Calculated properties

ordered In0.5Ga0.25Al0.25Sb (I-4) was studied in DFT (r2SCAN), where its min. optical phonon freq. at Γ (imag. as negative) equals 49.23 cm⁻¹, its isotropic average of the lattice thermal conductivity tensor at 300 K equals 14.38 W/(m·K), its lattice thermal conductivity κ_⊥ (normal to c) at 300 K equals 14.88 W/(m·K), its lattice thermal conductivity in the c direction at 300 K equals 13.38 W/(m·K) and its isotropic average of the lattice thermal conductivity tensor at 300 K in the absence of isotopic disorder equals 14.47 W/(m·K).
When SnSe (Fm-3m) is measured, the volume is 27.27 Å³/atom (diffraction). Within DFT (LDA), NaCl-type tin selenide is found to have an atomic volume of 25.5 A^3/atom.